DFT results

Calculations on CuTaO3 (R-3c) with r2SCAN+rVV10 yield a net magnetic moment of 0.00 μB/atom.

With r²SCAN, we obtain for V2NiCu (Cmme) a volume of 12.0 Å³/atom.

Calculations on TiSbCO5 (C2/m) with r2SCAN+U+rVV10 yield a volume of 14.3 Å³/atom.

With r2SCAN+DMFT at 600 K with U = 8.5 eV, paramagnetic, we obtain for CrTa2O7 (I-4m2) (u: 8.5, double counting: following, bands: r2scan, kelvin: 600) a paramagnet's gap by DMFT of 0.0 eV, a paramagnet's largest lasting local moment along one axis by DMFT of 2.02 μB and a largest instantaneous local moment along one axis by DMFT of 2.35 μB.

Calculations on the (103) surface of Th2Se3 (P-4m2) with r²SCAN yield a surface energy of 0.76 J/m2.

Calculations on CrRuTe3 (Pmn21) with r2SCAN+rVV10 (remark: the magnetic order is undecided) yield a net magnetic moment of 0.80 μB/atom.

Calculations on Fe2Ti3N3 (I4/mmm) with r²SCAN yield a volume of 10.2 Å³/atom.

With HSE, we obtain for Li9MnF10 (Cmmm) a computed band gap of 1.22 eV.

With r2SCAN+rVV10, we obtain for LiCuIn2Te4 (I-4) a bulk modulus of 38 GPa.

Calculations on Sc2GaN3 (Imm2) with r²SCAN yield a net magnetic moment of 0.00 μB/atom.

With r²SCAN, we obtain for CaY2HfSe6 (Cmcm) a density of 4.95 g/cm³, an energy above competing phases of 31 meV/atom and a cohesive energy of 5.18 eV/atom.

Calculations on In4C4PH12F13 (R3m) with r²SCAN yield a volume of 10.9 Å³/atom.

Calculations on BaS2 (I4/mcm) with HSEsol yield a volume of 26.6 Å³/atom. In the lab, BaS2 (C2/c) shows a volume of 29.04 Å³/atom (diffraction).

Calculations on ZrSnS4 (Pmn21) with r2SCAN+rVV10 yield a density of 3.94 g/cm³, an energy above competing phases of 62 meV/atom and a cohesive energy of 4.72 eV/atom.

With r2SCAN+rVV10, we obtain for AgTaSb2S6 (Cc) a volume of 23.3 Å³/atom.

With r2SCAN+rVV10, we obtain for VSCl (C2/m) a largest atomic moment of 1.72 μB, a magnetisation of 0.39 T and a lead of parallel spins over the best other order of 2 meV per magnetic atom.

Calculations on Sr3Al2P4 (C2/c) with r²SCAN yield a volume of 24.9 Å³/atom.

With r2SCAN+D4, we obtain for YSbSe (P4/nmm) a density of 6.38 g/cm³ and a states at Fermi level of 0.07 per eV per atom.

Calculations on Ba2PtHfO6 (P63/mmc) with r²SCAN yield a computed least direct gap of 2.72 eV.

With r²SCAN, we obtain for Fe2AlSn (P6mm) a net magnetic moment of 0.00 μB/atom.

Calculations on La3Ru7 (P21/m) with r²SCAN yield a formation energy of -0.06 eV/atom.

Calculations on a (011) slab of Ag2SiO3 (P212121) (against: water) with band alignment (HSE06, as a correction to r2SCAN+rVV10) (remark: about 0.8 eV more on a face of like energy) yield a margin for making hydrogen at pH 7 by HSE06 of 0.05 eV.

With r2SCAN+rVV10, we obtain for InSe (R-3) a volume of 35.0 Å³/atom.

Calculations on ScNbSe4 (C2/m) with r2SCAN+rVV10 yield a formation energy of -1.23 eV/atom.